Calculated properties

Task: estimate the PBEsol result for double perovskite Ba2MgWO6 [Fm-3m] (-0.8% biaxial strain in the (001) plane).
Answer: volume 13.0 Å³ per atom
In the lab, unstrained Ba2MgWO6 (Fm-3m) shows a volume of 13.32 Å³/atom (diffraction).